Computed values

We ran DFT-HSE06 on Mg₂Sn₃S₅ in R3̄m, no. 166 and found that its V/N is 21.8 Å3/atom.
We ran DFT-PBEsol on CaMgAgY in F4̄3m, no. 216 and found that its V/N is 25.3 Å3/atom.
We ran HSE12s+SOC on ZrIrPtZn in I4̄m2, no. 119 and found that its calculated Eg is 0.00 eV.
When In₂AlNAs₂ in P3m1, no. 156 is calculated with DFT (LDA), the V/N is 21.4 Å3/atom.
When Sr₂CaGaN₃ in P4/mmm, no. 123 is calculated with DFT-HSE06, the calculated Eg is 0.36 eV.
When Ag₃Sb in Pmmn, no. 59 is calculated with DFT-PBEsol, the ΔHf is 0.02 eV/atom. Experimentally, it has a formation enthalpy of 1.13 kJ/mol, or 0.002928 eV/atom (powder, EMF of galvanic cells).
We ran r2SCAN+D3(BJ)-ATM on As2O2Te in I4/mmm and found that its V/N is 15.6 Å3/atom.
When TaNi₄Ga in F4̄3m, no. 216 is calculated with BEEF-vdW, the V/N is 12.6 Å3/atom.
We ran DFT-PBEsol on CaBiS2Br in C2/m and found that its lowest Γ-point phonon frequency excluding acoustic modes (imaginary reported as negative) is 33.24 cm⁻¹, its ⟨ε∞⟩ is 6.517 and its zero-frequency electronic refractive index (directional average) is 2.553.
We ran DFT-PBEsol on corundum-type In₂S₃ (applied [0001]–[11̄00] shear of +1.5%) (remark: without LO-TO splitting) and found that its maximum zone-center phonon frequency (no LO-TO splitting) is 337 cm⁻¹. In experiments on unstrained In2S3 (beta, I41/amd), the highest zone-centre phonon is 368 cm⁻¹ (300 K, Raman).
We ran DFT-HSE06 on BaAs₃ in C2/m, no. 12 ((001)-plane biaxial strain: +0.8%) and found that its E_strain is 0.871 meV atom⁻¹ and its average in-plane stress (σxx + σyy)/2 (tensile > 0) is 0.634 GPa.
When HfTa3Pd2Sb6 in Fmm2 is calculated with DFT-PBEsol, the near-Fermi-level density of states (DOS, window half-width ≈ 0.4 eV) is 0.588 states/eV per atom, the isotropic shear modulus μ (Hill approximation) is 52.36 GPa, the polycrystalline Young's modulus (Hill) is 139.2 GPa, the max. Γ phonon freq. (computed cell) is 218.8 cm⁻¹, the Ta₂PdSb₃–Hf₂PdSb₃ mixing energy (P4̄m2 endmembers as reference) is 5.597 meV atom⁻¹ and the Poisson's ratio (Hill) is 0.330.
When CsRbK2Cd4As4 in C2/m (+2.4% uniaxial strain along [001], other dimensions held) is calculated with DFT-r2SCAN, the lowest Γ-point phonon frequency excluding acoustic modes (imaginary reported as negative) is 37.16 cm⁻¹.
We ran MS1 on SrAlAuS₃ in Cmcm, no. 63 (remark: doubtful: it includes the strain energy of another functional's geometry) and found that its ΔHf is -1.07 eV/atom.
We ran DFT-r2SCAN on Mg2Sn4S5Se in Pmm2 (on the lattice of Mg2Pb4S5Se) and found that its calculated Eg^dir is 0.866 eV.
We ran HISS on CsScS₂ in P6₃/mmc, no. 194 (-4.5% axial strain in the [11̄00] direction) and found that its V/N is 25.0 Å3/atom.
We ran DFT-PBEsol on CsRbCaCl₄ in I4mm, no. 107 ((001)-plane biaxial strain: +1.2%) (remark: without LO-TO splitting) and found that its maximum zone-center phonon frequency (no LO-TO splitting) is 266 cm⁻¹.
When KAgAlF6 in C2 is calculated with r2SCAN+SOC, the near-Fermi-level density of states (DOS, window half-width ≈ 0.2 eV) is 0.620 states/eV per atom.
When TiMoSi2 in C2/m is calculated with DFT-PBEsol, the Poisson's ratio (Hill) is 0.324, the longitudinal wave speed cL in a polycrystal is 6.789 km s⁻¹, the transverse wave speed cT in a polycrystalline solid is 3.466 km s⁻¹ and the Debye characteristic temperature from elastic data is 477.9 K.
When RhPt₄Al₅ in P4/mmm, no. 123 (lattice fixed to that of RhNi₄Al₅) is calculated with LAK, the near-Fermi-level density of states (DOS, window half-width ≈ 0.2 eV) is 0.359 states/eV per atom.
When 2H-MoTe₂ in P6₃/mmc, no. 194 is calculated with TM, the calculated Eg is 0.79 eV. In the lab, it shows a band gap of 0.94 eV (room-temperature photoluminescence).
We ran HSE12s on PdZr₂ in I4/mcm, no. 140 (remark: without LO-TO splitting) and found that its maximum zone-center phonon frequency (no LO-TO splitting) is 230 cm⁻¹.
We ran PET-OMAD-S (machine-learned potential) on InAl₂P₂Sb in P3m1, no. 156 and found that its B0 is 64 GPa.
We ran DFT (LDA) on zinc-blende ZnSe in F4̄3m, no. 216 and found that its calculated Eg^dir is 1.249 eV. Measurements on ZnSe (F-43m) find a band gap of 2.67 eV (zincblende).